Simulation summary

Calculations on TiSi₂O₆ (space group C222) with TPSS yield a theoretical largest eigenvalue gap in the neighborhood of the Fermi level of 4.334 eV and a theoretical energy gap between occupied and unoccupied states of 4.334 eV.

Calculations on S substituting for F in CaF2 (space group Fm-3m) (1 in 16) with PBE yield a ΔE_sub of 7.07 eV.

Calculations on a Sb_Mg center (site 2 of 3) in Mg₅ZnO₆ (space group Cmmm) (1 in 10) with PBEsol yield a ΔE_sub of 7.58 eV.

Calculations on SrAgAs (space group P63/mmc) with PBE (remark: doubtful: it includes the strain energy of another functional's geometry) yield an E_f of -0.78 eV/atom.

Calculations on a (001)-oriented surface of zirconium diarsenide (ZrAs₂) (space group Pnma) (18.0 Å film) with PET-OMat-S (machine-learned potential) yield a surface formation energy of 1.18 J/m^2.

Calculations on Mn₂NiSi (100) (space group I-4m2) (5.4 Å film) with PBEsol yield a near-Fermi-level density of states (DOS, window half-width ≈ 0.2 eV) of 0.982 states/eV per atom, a spin polarisation in the vicinity of the Fermi level of -16.08 % and a largest local magnetic moment (spin contribution) of 3.507 Bohr magnetons.

Calculations on γ-lithium aluminium oxide with PBE yield a theoretical largest eigenvalue gap in the neighborhood of the Fermi level of 4.790 eV and a theoretical energy gap between occupied and unoccupied states of 4.790 eV.

Calculations on the (11-20) surface of HfC (space group P63mc) (7.6 Å film) with PBEsol yield a theoretical band-gap energy of 0.00 eV.

Experimentally, MoTe2 (P63/mmc) has an electron affinity of 4.14 eV (film, 5.6 nm, UPS valence edge combined with the Tauc gap). Calculations on a sheet of 2H-MoTe2 (space group P63/mmc) (2 layers) with LDA yield an electron affinity (EA) of 4.14 eV.

With PBE, we obtain for a V_W⁰ center (next to 3 S and 3 Se) in ordered WS₀.₅Se₁.₅ (space group P3m1) (24-atom cell) (remark: doubtful) a net spin magnetization integrated over the cell of 0.367 Bohr magnetons and a largest local magnetic moment (spin contribution) of 0.054 Bohr magnetons.

With r2SCAN, we obtain for a neutral Nb-on-Hf antisite in HfZrNbN3 (space group Imm2) (30-atom cell) an average displacement of first-nearest-neighbor atoms away from the defect site of 0.079 Å and a largest host-atom relaxation distance of 0.197 Å.

With PBEsol, we obtain for ordered Ga₀.₅Al₀.₅P₀.₅Sb₀.₅ (11-20) (space group P3m1) (8.2 Å film) an E_vac − E_VBM of 5.07 eV.

With PBEsol, we obtain for PtAuGe₈ (space group C222) an E_f of -0.04 eV/atom.

With PBEsol, we obtain for ordered Cd₀.₅Hg₀.₅Se (11-20) (space group P3m1) (6.5 Å film) an electron affinity (EA) of 4.30 eV.

As measured, MgO (Fm-3m) has a longitudinal speed of sound of 9.68 km/s (periclase, 298 K, isotropic average from elastic moduli), a transverse speed of sound of 5.9974 km/s and a Debye temperature of 946 K (limit as T approaches 0 K). Calculations on rock-salt magnesium monoxide with rSCAN yield a longitudinal sound speed in the polycrystalline material of 9.928 km s⁻¹, a speed of sound (shear waves, polycrystal) of 6.196 km s⁻¹ and an elastic-constant Debye temperature T_D of 971.1 K.

Calculations on SnGeSi₁₀ (space group Pm) with MACE-MPA-0 (machine-learned potential) yield a bulk modulus K of 80 GPa.

Calculations on a Mgᵢ⁰ center in alpha-anhydrous magnesium chloride (under +2% of biaxial strain in the (0001) plane, 36-atom cell) with PBE+D3(BJ) yield a largest host-atom relaxation distance of 1.399 Å.

With PBEsol, we obtain for the (110) surface of zircon-type LuVO4 (space group I41/amd) (7.4 Å film) an electron affinity (EA) of 5.02 eV.

In the lab, the (10-10) surface of ZnO (P63mc) shows an electron affinity of 4.6 eV (single crystal, (10-10) face, sputtered and annealed, extrapolated to time zero after annealing, ARUPS). Calculations on the (10-10) surface of wurtzite ZnO (space group P63mc) (8.5 Å film) with PBE yield an electron affinity (EA) of 4.80 eV.

With PBEsol, we obtain for In₃P₂As (space group Cm) (remark: doubtful: the gap is so narrow that the bands may be inverted) a hole eff. mass (directional harmonic avg.) of 0.075 m₀.

Calculations on ordered Al₀.₅Ga₀.₅BAs₂ (space group P-42m) with PBEsol yield a cell volume per atom of 17.9 Å3/atom.

With rigid-ion Morse (force field), we obtain for ordered SrZr₀.₅Ti₀.₅O₃ (100) (space group I4/m) (8.4 Å film) a surface formation energy of 1.72 J/m^2.

With PET-MAD-S 1.6 (machine-learned potential), we obtain for SnGe₄C (space group P3m1) a bulk modulus K of 69 GPa.

With HSE06@PBE, we obtain for NaSr₂O₆Cl (space group Fm-3m) a theoretical band-gap energy of 3.18 eV.

As measured, GaSe (phase not stated) has an electron affinity of 3.35 eV. With revPBE+D3(BJ), we obtain for a sheet of δ-GaSe (space group P63mc) (2 layers) an electron affinity (EA) of 3.69 eV.

With LDA, we obtain for ordered HgIn₁.₅Ga₀.₅Se₄ (space group C2) a theoretical band-gap energy of 0.56 eV.

Calculations on Ga4P3As (space group Amm2) with PBEsol yield a cell volume per atom of 20.8 Å3/atom.

Calculations on HgZn₂SeTe₂ (space group Imm2) with PBEsol yield a theoretical direct band gap of 0.196 eV.

With PBEsol, we obtain for Al₂SnO₅ (space group Cmcm) an E_f of -2.55 eV/atom.

With PBEsol, we obtain for C40 niobium disilicide a near-Fermi-level density of states (DOS, window half-width ≈ 0.2 eV) of 0.393 states/eV per atom.

In experiments on Al (Fm-3m), the volume is 16.60 Å³/atom (diffraction). With CHGNet 0.3.0 (machine-learned potential), we obtain for hcp Al (space group P63/mmc) a cell volume per atom of 16.6 Å3/atom.

With PBE+D3(BJ), we obtain for a 2D slab of HfZrTiSe₆ (space group P312) (1 layer) an E_vac − E_VBM of 5.26 eV.